First-principles data

Na4NiO3 [P21/c] | r2SCAN+U | V/N 14.0 A^3/atom
Lu2Be2CoAlO8 [P21/c] | r²SCAN | V/N 10.1 A^3/atom
SrMg3SiN4 [P42/m] | r2SCANh | V/N 12.4 A^3/atom; vs lab value: SrMg3SiN4 (I41/a): volume 12.40 Å³/atom (293 K, diffraction)
AgAl4Cs3O8 [P-1] | r²SCAN | V/N 18.7 A^3/atom
ZrPdPb [F-43m] | r²SCAN | V/N 22.1 A^3/atom
Ge2Te3Tl [P-31m] | r2SCAN+rVV10 | V/N 33.2 A^3/atom
CdZnSb2 [Pca21] | r²SCAN | V/N 26.8 A^3/atom
LiNbO3-type magnesium metagermanate | r2SCAN+U | V/N 9.4 A^3/atom; vs lab value: MgGeO3 (C2/c): volume 10.88 Å³/atom (293 K, diffraction)
F6GaLiTl2 [Fm-3m] | r²SCAN | V/N 13.8 A^3/atom
Bi2O3 [P-421c] | r2SCAN+rVV10 | V/N 16.7 A^3/atom; vs lab value: volume 16.91 Å³/atom (diffraction)
BiPo3Te2 [P-3m1] | r2SCAN+D4 | V/N 35.0 A^3/atom
CoMoN3 [R-3] | r2SCAN+rVV10 | V/N 9.6 A^3/atom